First-principles data

We ran r2SCAN+rVV10 on SrCN2 [Pnma] and found that its formation energy from the elements is -1.0 eV atom⁻¹. In experiments on SrCN2 (phase not stated), the formation enthalpy is -72.5 kcal/mol (298 K).

When the aluminum zirconium nitride AlZr6N4 [Cmcm] is calculated with r2SCAN, the atomic volume is 14 Å^3/atom.

When Ti2WAl [P4/mmm] is calculated with r2SCAN, the density ρ is 7.90 g/cm³, the energy relative to competing phases is -18 meV/atom, the cohesive energy of the solid is 5.53 eV atom⁻¹ and the density of states at the Fermi level is 0.53 per eV per atom.

When BeGaAsTe [R3m] is calculated with DD-RSH-CAM with spin-orbit coupling, the theoretical band gap is 1.8 eV.

When the gold niobium telluride Au3NbTe4 [P-43m] (temperature: 900, carriers: electrons, doping: 19) is calculated with r2SCAN, the AMSET electron mobility along the second-best axis at 900 K is 6 cm² V⁻¹ s⁻¹, the polar optical phonon (POP) fraction of intrinsic electron scattering at 900 K is 86 %, the electron POP scattering rate at 900 K (undoped crystal) is 97.3 per ps, the electron mobility at n = 10¹⁹ cm⁻³ and 900 K (AMSET) is 4 cm² V⁻¹ s⁻¹, the n-type electrical conductivity from AMSET at a carrier density of 10¹⁹ cm⁻³ and T = 900 K is 7 S/cm and the (S²σ)_max along the best-performing axis (n-type, T = 900 K, AMSET) is 22.2 μW/(cm K²).

When ZnGaSbTe [Pmc21] is calculated with r2SCAN, the theoretical band gap is 0.4 eV.

We ran r2SCAN on the vanadium oxide V2O [P42/mnm] (without spin polarization) and found that its theoretical band gap is 0.0 eV.

We ran r2SCAN on a (11-20)-oriented surface of manganese iron silicide Mn3Fe3Si2 [R3m] and found that its specific surface energy is 1.8 J/m2.

When PbMoO4 (lead molybdenum oxide) [P21/c] is calculated with r2SCAN+U, the theoretical direct gap E_g^dir is 2.99 eV.

When Hg (quicksilver) [Immm] is calculated with r2SCAN, the formation energy from the elements is 0.0 eV atom⁻¹.

We ran HSE06 on B2O3 [Aea2] and found that its atomic volume is 7 Å^3/atom. Experiment gives B2O3 (P3121) a volume of 9.05 Å³/atom (diffraction).

We ran r2SCAN+rVV10 on HfSnGeS4 [Pnma] and found that its atomic volume is 22 Å^3/atom.

We ran r2SCAN+U on the tungsten molybdenum oxide W5MoO12 [P212121] and found that its magnetic moment is 0.0 μB per atom.

When TiGeVO6 [P-421m] is calculated with r2SCAN+U, the E(lowest non-FM order) − E(FM) is -5 meV per magnetic atom.

We ran HSE06 on Sc3Ge2SbTe8 [Cm] and found that its theoretical direct gap E_g^dir is 1.21 eV and its theoretical fundamental gap including spin–orbit effects is 1.12 eV.

We ran r2SCAN on the dysprosium aluminum boride DyAlB4 [Pbam] and found that its electrical resistivity of a square nanowire 8 nm wide at 300 K (r2SCAN) is 18.3 micro-ohm cm.

We ran r2SCAN on the titanium beryllium carbide Ti2Be2C3 [R-3m] and found that its ρ(300 K) is 14 micro-ohm cm.

We ran r2SCAN on MgGeSe3 [Pm] and found that its density ρ is 4.32 g/cm³, its energy relative to competing phases is 61 meV/atom and its cohesive energy of the solid is 3.36 eV atom⁻¹.

We ran r2SCAN+rVV10 on SrPdO3 [Pnma] and found that its highest hole effective mass in any crystal direction is 6.96 m₀, its VB1–VB2 splitting at the VBM is 0.06 eV, its minimum VB1–VB2 splitting over states near the VBM is 0.00 eV and its depth of the highest opposite-spin valence state below the valence band maximum is 0.00 eV.

When the zirconium molybdenum carbide Zr2MoC3 [Immm] is calculated with r2SCAN, the formation energy from the elements is -0.6 eV atom⁻¹.

When the strontium lanthanum carbide SrLaC4 [P2/c] is calculated with r2SCAN, the formation energy from the elements is -0.2 eV atom⁻¹.

We ran r2SCAN+rVV10 on the potassium aluminum tantalum nitride KAlTaN3 [Cc] and found that its density ρ is 5.54 g/cm³, its energy relative to competing phases is 85 meV/atom and its cohesive energy of the solid is 5.80 eV atom⁻¹.

When the magnesium gallium zirconium nitride MgGa3ZrN5 [R3m] is calculated with r2SCAN, the formation energy from the elements is -1.0 eV atom⁻¹.

We ran HSE06 on LaNdO2Te [I4mm] (remark: 4f moments left out) and found that its magnetic moment is 0.0 μB per atom.

When RuBe3 [Pmma] is calculated with r2SCAN, the density ρ is 5.74 g/cm³, the energy relative to competing phases is 18 meV/atom and the cohesive energy of the solid is 4.81 eV atom⁻¹.

When Na10Cu5Ti4GeO20 [C2/m] is calculated with HSE06, on the structure from r2SCAN+U, of the electrons alone, at long wavelengths, the optical refractive index is 1.986 and the n_max − n_min is 0.426.

We ran r2SCAN on KCaCrO4F [C2/c] and found that its theoretical band gap is 3.3 eV.

When the zinc beryllium selenide ZnBe3Se4 [P-4m2] is calculated with r2SCAN+rVV10, the bulk elastic modulus is 78 GPa.

We ran HSE06 on the cobalt rhodium iridium sulfide CoRhIrS4 [Imma] and found that its theoretical direct gap E_g^dir is 1.05 eV.

When the barium zirconium oxide Ba4ZrO6 [R-3c] is calculated with r2SCAN, the bulk elastic modulus is 83 GPa.

When the (110) surface of MgCu5Cd4 [P4/mmm] is calculated with r2SCAN, the specific surface energy is 1.0 J/m2.

We ran Boltzmann equation in r2SCAN on HfGeO4 (hafnium germanate) [I41/amd] (temperature: 300) and found that its Tr(κ_L)/3 at 300 K from DFT (r2SCAN) and the Boltzmann transport equation is 12.94 W/(m K), its smallest eigenvalue of the κ_L tensor at 300 K (r2SCAN-BTE) is 12.27 W/(m K), its lattice thermal conductivity anisotropy ratio κ_max/κ_min at 300 K (BTE, r2SCAN) is 1.16, its ⟨Γ/ω⟩ (phonon BTE, r2SCAN, 300 K) is 1.38 % and its wave-like tunneling fraction of the lattice thermal conductivity at 300 K from the Boltzmann transport equation with r2SCAN is 2.85 %.